Calculated properties

## fergusonite lanthanum orthoniobate (C2/c), temperature: 300
hybrid DFT (HSE06) results
BTE-predicted c-direction phonon thermal conductivity κph at room temperature in HSE06: 3.03 W m-1 K-1

## α-Al2O3 (R-3c), temperature: 300
hybrid DFT (HSE06) results
BTE-predicted c-direction phonon thermal conductivity κph at room temperature in HSE06: 38.11 W m-1 K-1
experiment: thermal conductivity = 40 W/(m K) (sapphire, single crystal, along c, 298 K)

## chalcopyrite GaAlAs2 (I-42d), temperature: 300, grain: 20
hybrid DFT (HSE06) results
BTE-predicted c-direction phonon thermal conductivity κph at room temperature in HSE06: 39.15 W m-1 K-1
experiment: Al0.5Ga0.5As (alloy, F-43m): thermal conductivity = 11 W/(m K) (alloy)

## AgMg2GaS4 (I-42m), temperature: 300
hybrid DFT (HSE06) results
BTE-predicted c-direction phonon thermal conductivity κph at room temperature in HSE06: 3.39 W m-1 K-1

## monoclinic K2ThTe3 (C2/m), temperature: 300
hybrid DFT (HSE06) results
BTE-predicted c-direction phonon thermal conductivity κph at room temperature in HSE06: 0.64 W m-1 K-1

## monoclinic In2AlAsSe3 (Cm), temperature: 300
hybrid DFT (HSE06) results
BTE-predicted c-direction phonon thermal conductivity κph at room temperature in HSE06: 3.92 W m-1 K-1

## CaAs2P (P-1), temperature: 300
hybrid DFT (HSE06) results
BTE-predicted c-direction phonon thermal conductivity κph at room temperature in HSE06: 4.38 W m-1 K-1

## LaSbO4 (Pbcn), temperature: 300
hybrid DFT (HSE06) results
BTE-predicted c-direction phonon thermal conductivity κph at room temperature in HSE06: 4.25 W m-1 K-1

## β-lanthanum scandium borate (R32), temperature: 300
hybrid DFT (HSE06) results
BTE-predicted c-direction phonon thermal conductivity κph at room temperature in HSE06: 3.58 W m-1 K-1
experiment: LaSc3(BO3)4 (phase not stated): thermal conductivity = 3.52 W/(m K) (undoped host)

## rhombohedral YBiSe3 (R3m), temperature: 300
HSE06+D3 results
BTE-predicted c-direction phonon thermal conductivity κph at room temperature in HSE06: 1.68 W m-1 K-1

## monoclinic MgSc2Te4 (C2/m), temperature: 300
hybrid DFT (HSE06) results
BTE-predicted c-direction phonon thermal conductivity κph at room temperature in HSE06: 2.69 W m-1 K-1

## Ba2CaUO6 (P21/c), temperature: 300
hybrid DFT (HSE06) results
BTE-predicted c-direction phonon thermal conductivity κph at room temperature in HSE06: 1.80 W m-1 K-1

## monoclinic CuCdAlTe3 (Cc), temperature: 300
hybrid DFT (HSE06) results
BTE-predicted c-direction phonon thermal conductivity κph at room temperature in HSE06: 4.33 W m-1 K-1

## orthorhombic magnesium germanium nitride, temperature: 300
hybrid DFT (HSE06) results
BTE-predicted c-direction phonon thermal conductivity κph at room temperature in HSE06: 69.41 W m-1 K-1

## cubic TiOSe (P213), temperature: 300
hybrid DFT (HSE06) results
BTE-predicted c-direction phonon thermal conductivity κph at room temperature in HSE06: 8.40 W m-1 K-1

## orthorhombic SiSe2 (Ibam), temperature: 300
HSE06+D3 results
BTE-predicted c-direction phonon thermal conductivity κph at room temperature in HSE06: 16.54 W m-1 K-1

## tetragonal MgCdSi2P4 (I-4), temperature: 300
hybrid DFT (HSE06) results
BTE-predicted c-direction phonon thermal conductivity κph at room temperature in HSE06: 13.07 W m-1 K-1

## Ba3Co(CN)3 (P63/m), temperature: 300
hybrid DFT (HSE06) results
BTE-predicted c-direction phonon thermal conductivity κph at room temperature in HSE06: 3.41 W m-1 K-1

## ZnWO4 (P2/c), temperature: 300
hybrid DFT (HSE06) results
BTE-predicted c-direction phonon thermal conductivity κph at room temperature in HSE06: 5.36 W m-1 K-1
experiment: thermal conductivity = 4.54 W/(m K) (along c, 300 K, steady-state longitudinal heat flow)

## tetragonal Ga2SiTe (I-42d), temperature: 300
hybrid DFT (HSE06) results
BTE-predicted c-direction phonon thermal conductivity κph at room temperature in HSE06: 10.17 W m-1 K-1

## orthorhombic Ba2Sc2O5 (Ima2), temperature: 300
hybrid DFT (HSE06) results
BTE-predicted c-direction phonon thermal conductivity κph at room temperature in HSE06: 3.37 W m-1 K-1

## Bi2GeTe4 (R-3m), temperature: 300
HSE06+D3 results
BTE-predicted c-direction phonon thermal conductivity κph at room temperature in HSE06: 0.88 W m-1 K-1
experiment: thermal conductivity = 0.29 W/(m K) (350 K, less the electrons' part, lattice part quoted from Singh and Soni)

## tetragonal Ag2BeSiS4 (I-4), temperature: 300
hybrid DFT (HSE06) results
BTE-predicted c-direction phonon thermal conductivity κph at room temperature in HSE06: 1.42 W m-1 K-1

## spinel ZnGa2O4 (Fd-3m), temperature: 300
hybrid DFT (HSE06) results
BTE-predicted c-direction phonon thermal conductivity κph at room temperature in HSE06: 23.32 W m-1 K-1
experiment: thermal conductivity = 22.1 W/(m K) (single crystal, 295 K, laser flash diffusivity)